| Formula | Space group | Case | Functional | Result | observed |
|---|---|---|---|---|---|
| NaScGe2O6 | C2/c | (110) surface | band alignment in G0W0 (on r²SCAN's bands) | ionisation potential of the most stable crystal face from one-shot GW 9.14 eV; G0W0 electron affinity of the most stable surface 2.52 eV | - |
| SrBeSbH | P3m1 | - | r²SCAN+rVV10 | rigidity modulus 44 GPa; Young's modulus E 103 GPa | - |
| Li<sub>4</sub>GeO<sub>4</sub> | Cmcm | - | HSE06 hybrid DFT | mean atomic volume 9.5 Å³ per atom | volume 9.60 Å³/atom (diffraction) |
| TaMn<sub>3</sub>Ni<sub>12</sub> intermetallic | Im-3m | - | r2SCAN meta-GGA | formation energy -0.23 eV atom⁻¹ | - |